FeNi (R-3m), biaxially strained by +1.5% in the (0001) plane, cell otherwise fixed by GGA-PBE → electronic DOS in a window of about ±0.2 eV centered on the Fermi energy 0.897 states/eV per atom, average vF 3.446 10⁵ m/s, degree of spin polarisation around EF -58.24 %, largest local magnetic moment (spin contribution) 2.523 μ_B [measured: unstrained FeNi (alloy, Fm-3m): ordered moment 2.6 μB (for Fe, neutron diffuse scattering)]
AuTi (Pm-3m), in the TiPd lattice by GGA-PBEsol → electronic DOS in a window of about ±0.2 eV centered on the Fermi energy 1.495 states/eV per atom, average vF 3.016 10⁵ m/s, degree of spin polarisation around EF 11.85 %, largest local magnetic moment (spin contribution) 0.218 μ_B [measured: AuTi (Pmma): ordered moment 0.15 μB (for Ti, at 2 K, by neutron diffraction, on a polycrystal)]
HfO₄Ta (Cmmm) by TPSS → electronic DOS in a window of about ±0.2 eV centered on the Fermi energy 0.425 states/eV per atom
In2B2N3P (Amm2) by GGA-PBE → electronic DOS in a window of about ±0.2 eV centered on the Fermi energy 0.391 states/eV per atom
AuPdSn₂ (P-3m1), +1% axial strain in the [0001] direction by GGA-PBE → electronic DOS in a window of about ±0.2 eV centered on the Fermi energy 0.355 states/eV per atom, average vF 9.493 10⁵ m/s, strain energy per atom 0.405 meV atom⁻¹, uniaxial stress σ (positive in tension) 0.901 GPa
WTe2, sheet, +0.8% biaxial strain in its plane by GGA-PBEsol → electronic DOS in a window of about ±0.2 eV centered on the Fermi energy 0.159 states/eV per atom, strain energy per atom 1.905 meV atom⁻¹, average in-plane stress (tensile positive) 1.080 N/m
C₂NbV (P-6m2), -1% biaxial strain parallel to (0001) by GGA-PBEsol → electronic DOS in a window of about ±0.2 eV centered on the Fermi energy 0.517 states/eV per atom, average vF 4.041 10⁵ m/s, strain energy per atom 3.464 meV atom⁻¹, average in-plane stress (σxx + σyy)/2 (tensile > 0) -5.152 GPa
NbMoSe3Te (P3m1), -1% biaxial strain in the (0001) plane by rev-vdW-DF2 → electronic DOS in a window of about ±0.2 eV centered on the Fermi energy 0.724 states/eV per atom, strain energy per atom 2.940 meV atom⁻¹, average in-plane stress (σxx + σyy)/2 (tensile > 0) -1.707 GPa
AuAlTe2 (P3m1), -3.6% biaxial strain in the (0001) plane by GGA-PBEsol → electronic DOS in a window of about ±0.2 eV centered on the Fermi energy 0.283 states/eV per atom, average vF 3.657 10⁵ m/s, strain energy per atom 18.09 meV atom⁻¹, average in-plane stress (σxx + σyy)/2 (tensile > 0) -2.626 GPa
HfMoSe₅ (I4mm), P = 2 GPa by GGA-PBEsol → electronic DOS in a window of about ±0.2 eV centered on the Fermi energy 0.602 states/eV per atom
WC-type NNb, -4.5% biaxial strain parallel to (0001) by RPBE → electronic DOS in a window of about ±0.2 eV centered on the Fermi energy 0.084 states/eV per atom, strain energy per atom 109.7 meV atom⁻¹, average in-plane stress (σxx + σyy)/2 (tensile > 0) -37.75 GPa
rock-salt MoN by GGA-PBE → electronic DOS in a window of about ±0.2 eV centered on the Fermi energy 0.856 states/eV per atom